Sn2HfGeAs4 [Cm] | PET-MAD-S 1.6 (machine-learned potential) (remark: without LO-TO splitting) | maximum zone-center phonon frequency (no LO-TO splitting) 272 cm^-1
Ba4SSe3 [R-3m] | hybrid DFT (HSE06) | computed band-gap energy 2.90 eV
rock-salt PbSe [Fm-3m] | vdW-DF2 | computed E_g (direct) 0.662 eV [experiment: smallest direct gap 0.29 eV (rocksalt, 300 K)]
TiRh2Ga [I4/mmm] | HISS (remark: without LO-TO splitting) | maximum zone-center phonon frequency (no LO-TO splitting) 267 cm^-1
Au₂Y [I4/mmm, No. 139] | DFT-PBEsol | electronic DOS in a window of about ±0.2 eV centered on the Fermi energy 0.357 states/eV per atom | mean Fermi speed 6.636 10⁵ m/s | directionally averaged bare plasma frequency 4.864 eV | ω_p (basal plane) 4.838 eV | c-axis Drude plasma frequency 4.915 eV | orientation-averaged ρλ product 15.49 10⁻¹⁶ Ω m²
ZrTi₂S₄Se₂ [P3m1, No. 156], at the lattice parameters of Hf₂ZrS₄Se₂ | HSE12 | computed band-gap energy 1.17 eV
YGe3 [Pm-3m] | DFT (r2SCAN) | electronic DOS in a window of about ±0.2 eV centered on the Fermi energy 0.491 states/eV per atom | directionally averaged bare plasma frequency 8.635 eV | orientation-averaged ρλ product 7.439 10⁻¹⁶ Ω m²
ZnSr₃O [Pm3̄m, No. 221] | r2SCAN-L | cell volume per atom 27.4 Å³ per atom
Al₃GaN₄ [R3̄m, No. 166] | DD-RSH-CAM | computed band-gap energy 5.31 eV [experiment: Al3GaN4 (alloy, P63mc): band gap 5.2 eV (film, doped, 295 K, photoluminescence)]
AlAuZr [P6₃/mmc, No. 194], +3% [112̄0] uniaxial strain, lateral dimensions fixed | LAK | computed band-gap energy 0.00 eV
P₂Se [P2₁/m, No. 11], +0.75% (001) biaxial strain | r2SCAN+D3(BJ) (remark: without LO-TO splitting) | maximum zone-center phonon frequency (no LO-TO splitting) 458 cm^-1
ZrGeO₄ [C2/m, No. 12] | hybrid DFT (HSE06) | computed band-gap energy 5.67 eV
WSi₂C₃ [P3m1, No. 156] | DFT-PBEsol (remark: without LO-TO splitting) | maximum zone-center phonon frequency (no LO-TO splitting) 794 cm^-1
Sc₆As₂PS₃ [C2/m, No. 12] | DFT (r2SCAN) (remark: without LO-TO splitting) | maximum zone-center phonon frequency (no LO-TO splitting) 338 cm^-1
Au₂Nb₃Hf₃ [R32, No. 155] | DFT (r2SCAN) | cell volume per atom 18.9 Å³ per atom
wurtzite GaAs | DFT-PBEsol | computed band-gap energy 0.43 eV [experiment: GaAs (phase not stated): band gap 1.42 eV (298 K, direct, high purity)]
Hg₃Mg₃Se₄Te₂ [P3m1, No. 156] | DFT (r2SCAN) | E_f -0.78 eV per atom
Hf₃BN₂ [Immm, No. 71] | hybrid DFT (HSE06) | electronic DOS in a window of about ±0.2 eV centered on the Fermi energy 0.179 states/eV per atom
LiScIrP [F-43m] | RPA@r2SCAN | E_f -0.74 eV per atom
Al₄In₄NAs₇ [R3m, No. 160], P = 1 GPa | DFT (r2SCAN) | lattice parameter a 4.052 angstrom | lattice parameter c 79.35 angstrom | density ρ 4.881 g/cm^3 | average nearest-neighbor distance 2.399 angstrom | shortest As nearest-neighbour distance 2.425 angstrom | longest As–neighbour distance in the first coordination sphere 2.634 angstrom
scheelite-type VScO₄, +1% (110) biaxial strain | DFT (r2SCAN) | ε(0) 22.2
Cs₃TeO₄F [P4̄3m, No. 215], +3% (111) biaxial strain | SevenNet-l3i5+D3(BJ) (machine-learned potential) | cell volume per atom 27.5 Å³ per atom
CuNiRhTi [Pmmm, No. 47] | DFT-PBEsol | electronic DOS in a window of about ±0.2 eV centered on the Fermi energy 0.276 states/eV per atom | mean Fermi speed 2.978 10⁵ m/s | Voigt–Reuss–Hill shear modulus 101.6 GPa | VRH-averaged elastic modulus E 262.9 GPa | Poisson's ratio (Voigt–Reuss–Hill average) 0.294 | polycrystalline longitudinal elastic wave velocity v_l 6.176 km s⁻¹
HfSi₂GeO₈ [Cmm2, No. 35] | hybrid DFT (HSE06) | computed E_g (direct) 4.649 eV
K2Mg2SbBi [P4mm] | DFT-PBEsol | min. optical phonon freq. at Γ (imag. as negative) 64.02 cm^-1
B₂PSb [R3m, No. 160], +1.5% (0001) biaxial strain | DFT-PBEsol | energy relative to the unstrained structure 6.298 meV atom⁻¹ | mean in-plane normal stress in the tension-positive convention 4.527 GPa
IrMn [Pmma, No. 51] | optB88-vdW | net magnetic moment μ 0.00 μB per atom
Zn₂HgMg₂S₅ [R3m, No. 160], at the lattice parameters of Mg₂HgZn₂Se₅ | hybrid DFT (HSE06) | computed band-gap energy 1.72 eV
WPt2S6 [C2/m] | r2SCAN+rVV10 (remark: without LO-TO splitting) | maximum zone-center phonon frequency (no LO-TO splitting) 355 cm^-1
ZnBeTe₂ [I4̄2d, No. 122] | HLE16 (remark: doubtful) | electron band mass 0.20 m_0
GaAgPdHf [F4̄3m, No. 216] | DFT (r2SCAN) | density ρ 11.42 g/cm^3 | average nearest-neighbor distance 2.795 angstrom | lattice parameter a 6.455 angstrom | mean distance d_avg of the 8 nearest atoms from the Ag site 2.795 angstrom
Pt₃ZrSi₂ [P6/mmm, No. 191], at the lattice parameters of ZrCo₃Si₂ | DFT (r2SCAN) (remark: without LO-TO splitting) | maximum zone-center phonon frequency (no LO-TO splitting) 675 cm^-1